When a neutral N monovacancy (next to 3 Si) in Zr₃Si₃N₈ [R3, #146] (28 atoms/cell) is calculated with DFT-PBEsol, the mean outward relaxation of the nearest neighbours around the defect is 0.017 angstrom and the maximum displacement of a host atom from its unrelaxed position is 0.178 angstrom. We ran DFT-PBE on Al₄PSbAs₂ [Cm, #8] (remark: doubtful) and found that its average electron effective mass is 0.34 m_e. When Fe₂CoNi [P4/mmm, #123] is calculated with EAM (force field), the elastic modulus C44 is 97.17 GPa. When the (100) surface of Li2VAlO4 [Pmmn] (8.1 Å film) is calculated with DFT-PBEsol, the largest atomic spin magnetic moment is 1.385 Bohr magnetons. We ran PET-OMAD-S (machine-learned potential) on Be₁₀HfZr [P6/mmm, #191] and found that its Hill-averaged shear modulus G_H is 101.2 GPa, its Hill-averaged Young's modulus is 234.0 GPa, its elastic modulus C11 is 218.7 GPa, its elastic modulus C12 is 85.94 GPa, its elastic modulus C13 is 38.36 GPa and its elastic modulus C33 is 256.6 GPa. When a neutral Cd monovacancy (site 4 of 4) in CdZnS₂ [P3m1, #156] (48 atoms/cell) is calculated with DFT (LDA) (remark: doubtful: the moment doesn't fit the electron count, so bands are partly filled on this k-mesh), the net μ_spin per cell is 1.399 Bohr magnetons and the largest atomic spin magnetic moment is 0.330 Bohr magnetons. We ran DFT-PBEsol on a neutral O vacancy (next to 1 Hf and 1 Nb) in Ba2HfNbO6 [P4/mmm] (30-atom cell) and found that its average DOS within approximately ±0.4 eV of the Fermi level is 0.263 states/eV per atom. We ran DFT-PBE on a two-dimensional structure of Pb₂Ge₆S₃Se₅ and found that its calculated band gap is 0.98 eV. We ran revPBE on Cs₃TlPb₄Br₁₂ [Pm, #6] (remark: doubtful: it includes the strain energy of another functional's geometry) and found that its mixing enthalpy with respect to Pnma CsPbBr₃ and Pnma TlPbBr₃ is 1.100 meV/atom. When a two-dimensional structure of Sb₂SeTe₂ [R3m, #160] (1-layer slab) is calculated with r²SCAN+D4 (remark: doubtful), the valence band maximum below the vacuum level is 5.56 eV. We ran LAK on a (100) slab of NbVO₅ [Pmn2₁, #31] (3.7 Å thick film) and found that its valence band maximum below the vacuum level is 7.43 eV. We ran BLYP on Pb₄S₂SeTe [R3m, #160] (remark: doubtful) and found that its orientationally averaged effective hole mass (harmonic average) is 0.150 m_e. When a (112̄0) slab of sodium bismuth disulfide [R3̄m, #166] (16.3 Å thick film) is calculated with DFT-r2SCAN, the conduction band minimum below the vacuum level is 3.06 eV. When a thin film exposing the (112̄0) face of molybdenum monophosphide (~10 Å thick, outermost P replaced by C) is calculated with DFT-PBE, the work function is 4.07 eV. We ran DFT-PBEsol on Cu substituting for Mg in MgSnSb2 [R3m] (25% Cu) and found that its average DOS within approximately ±0.4 eV of the Fermi level is 0.282 states/eV per atom. We ran PET-MAD-S 1.6 (machine-learned potential) on Nb incorporated on the Ir sublattice in RuIrO₄ [Cmmm, #65] (on 1 of 4 sublattice sites) and found that its substitution energy is -5.41 eV. We ran DFT-PBEsol on a neutral N vacancy (next to 2 Nb, 3 W and 1 Zr) in ZrNbW2N4 [Pmm2] (32-atom cell) and found that its average DOS within approximately ±0.4 eV of the Fermi level is 0.301 states/eV per atom. We ran DFT-PBEsol on a (112̄0) slab of WMoN₂ [P3m1, #156] (8.7 Å thick film) and found that its average DOS within approximately ±0.2 eV of the Fermi level is 0.560 states/eV per atom. When N incorporated on the O sublattice (site 2 of 4) in GeSi₃O₈ [C2, #5] (12.5% N substitution) is calculated with DFT-PBE, the calculated largest gap near E_F is 3.189 eV and the calculated occupied-unoccupied gap is 1.060 eV. When Bi substituting for Ta in TaWS2Se2 [P-6m2] (1 in 4) is calculated with PBE+D3(BJ), the substitution energy is 4.40 eV. When sodium metatantalate [R3c, #161] is calculated with SevenNet-l3i5+D3(BJ) (machine-learned potential) (remark: doubtful), the average volume per atom is 12.0 Å³/atom. In experiments on NaTaO3 (Pnma), the volume is 11.74 Å³/atom (diffraction). When pyrite-type nickel diarsenide [Pa3̄, #205] is calculated with PET-OMat-S (machine-learned potential), the Hill-averaged shear modulus G_H is 49.04 GPa, the Hill-averaged Young's modulus is 129.1 GPa, the elastic modulus C11 is 214.1 GPa, the elastic modulus C12 is 68.95 GPa, the elastic modulus C44 is 37.56 GPa and the Hill-averaged Poisson ratio is 0.317. We ran rigid-ion Morse (force field) on BaSrZrTiO₆ [Pmmm, #47] and found that its θ_D from the mean sound velocity is 570.6 K. We ran PBE+D3(BJ) on a two-dimensional structure of ZrAsBr [P3m1, #156] (thickness of 5 layers) (remark: doubtful) and found that its conduction band minimum below the vacuum level is 5.95 eV. When Cl incorporated on the S sublattice (site 4 of 5) in Nb₄S₅Se₃ [P3m1, #156] (20% Cl substitution) is calculated with DFT (LDA) (remark: doubtful: the average over energy may be far from the value at the Fermi level itself, and can even change the other way), the average DOS within approximately ±0.4 eV of the Fermi level is 0.546 states/eV per atom. We ran RPBE on the (100) surface of GaAl2N3 [Cmc21] (14.1 Å film) (remark: doubtful: it includes the strain energy of another functional's geometry) and found that its γ_surf is 2.27 J/m2. We ran DFT-PBEsol on Pb₂TiRuO₆ [I4/m, #87] and found that its a-axis length is 5.535 angstrom and its c-axis lattice parameter is 7.879 angstrom. When IrPt₇ [Cmmm, #65] is calculated with DFT-r2SCAN, the average DOS within approximately ±0.4 eV of the Fermi level is 1.391 states/eV per atom. We ran DFT-PBEsol on In₄GaSb₃As₂ [Cm, #8] and found that its formation enthalpy is -0.13 eV per atom. We ran revPBE on P incorporated on the C sublattice in dititanium carbide [C2/m, #12] (on 1 of 12 sublattice sites) (remark: doubtful: it includes the strain energy of another functional's geometry) and found that its substitution energy is 0.70 eV. We ran DFT-HSE06 on a two-dimensional structure of molybdenum(IV) selenide and found that its conduction band minimum below the vacuum level is 3.61 eV. When BaSrTi2O6 [Fm-3m] is calculated with SevenNet-0 (machine-learned potential), the average volume per atom is 12.7 Å³/atom.